First-principles data

Mn2Rb2Ge2O7 (P-31m, No. 162) by PBE+U => largest spin moment on one atom 4.630 μB
Zn4Te2SSe (C2), C2 order by PBE+D4 => mean electron effective mass 0.11 electron masses
ordered GaTe0.5Se0.5 (R3m, No. 160), (0001)-plane biaxial strain: +2%, cell clamped out of plane by r²SCAN => calculated smallest direct gap 0.463 eV [measured: GaTe0.5Se0.5 (alloy, monoclinic, C2/m): band gap 1.8 eV (nanostructure, photoluminescence)]
cesium sodium lead fluoride (CsNaPb2F6) (R3, No. 146) by PBEsol => formation energy -2.44 eV per atom
WCrO6 (Cmm2) by PET-OMAD-S (machine-learned potential) => volume 13.0 Å³ per atom
lutetium aluminum nitride (LuAlN2) (I41/amd, No. 141) by PBEsol (remark: doubtful) => mean electron effective mass 0.30 electron masses
titanium niobium nitride (Ti5Nb2N7) (C2/m, No. 12), C2/m configuration, 33% heteroatomic pairs by PBEsol (remark: doubtful: it includes the strain energy of another functional's geometry) => formation energy -1.74 eV per atom
O3-NaCoO2 (R-3m), at 20 GPa by PBE (remark: doubtful) => static dielectric constant 9.5